Simulation summary

Within r2SCAN+rVV10, the (011) face of sodium orthoantimonate (Na3SbO4) (P2/c, #13) is found to have a surface formation energy of 0.9 J m⁻².
Within r2SCAN meta-GGA, the (013) surface of HfZnSi (Pnma) is found to have a work function Φ of 4.2 eV.
CuIn2Al2F15 (P-1, #2) was studied in r2SCAN+rVV10, where its E_form equals -3.0 eV/atom.
Within HSE06, with the vacuum from r2SCAN+rVV10, the (01-12) face of lithium hexafluoroaurate (LiAuF6) (R-3, #148) is found to have an ionization energy (HSE06) of 11.25 eV and an E_vac − E_CBM (HSE06, most stable face) of 6.98 eV.
In experiments on LiIO4 (P21/c), the volume is 14.40 Å³/atom (diffraction). lithium periodate (LiIO4) (I-4, #82) was studied in a learned potential, on a structure that the potential relaxed and DFT didn't, where its V_MLIP (MLIP-relaxed geometry, not DFT-relaxed) equals 18.21 Å³/atom, its MLIP formation energy (MLIP-relaxed structure, no DFT relaxation) equals -0.712 eV/atom and its ΔE_MLIP vs. competing phases (MLIP-relaxed, not DFT-relaxed) equals 184 meV per atom.
Within r2SCAN meta-GGA, AgPt3F16 (P-1, #2) is found to have a modulus of rigidity (G) of 10 GPa and a modulus of elasticity of 27 GPa.
Within r2SCAN meta-GGA, Mg2In2O5 (Pbam, #55) is found to have a B0 of 160 GPa.
RbYTeSe (R3m, #160) was studied in r2SCAN meta-GGA, where its computed bandgap energy equals 1.8 eV.
Within r2SCANh, YInTe2 (R-3m, #166) is found to have a computed direct gap Eg^dir of 1.49 eV, a bandgap calculated with spin–orbit coupling (SOC) of 0.55 eV, a volumetric mass density of 5.57 g/cm^3 and a ΔE vs. competing phases of 26 meV per atom.
Within r2SCAN meta-GGA, Ca3MoO6 (R-3c, #167) (element: Li) is found to have an average binding energy Eb of Li inserted into the lattice voids of 1.76 eV, an average Li insertion potential vs. Li metal of 1.76 V, a relative volume change on filling with lithium of -0.9 %, a lithium atoms accommodated per host formula unit of 0.5 and an energy of the Li-filled structure relative to competing phases of 43 meV per atom.
Experiment gives ScNbO4 (monoclinic wolframite-type, P2/c) a band gap of 4.8 eV (powder, UV-vis diffuse reflectance). Within HSE06 hybrid DFT, scandium niobate (ScNbO4) (Cmcm, #63) is found to have a computed bandgap energy of 5.0 eV.
Interstitial H in β-SnSe (Cmcm) was studied in the study of a defect (r2SCAN+rVV10, against HSE06's band edges), where its defect formation energy (DFE) with EF at the center of the band gap, under defect-favoring growth conditions equals 1.66 eV.
Within r2SCAN+U, Sr2GaCrO6 (Fm-3m, #225) is found to have an atomic volume of 11 Å³/atom.
β-Nb2C (P-31m) was studied in r2SCAN meta-GGA, where its B0 equals 251 GPa.
Pd3Se4 (Fd-3m, #227) was studied in r2SCAN meta-GGA, where its modulus of rigidity (G) equals 16 GPa and its modulus of elasticity equals 46 GPa.
Within r2SCAN meta-GGA, the (0001) face of ZrMnGe (P-62m, #189) is found to have a surface formation energy of 2.0 J m⁻².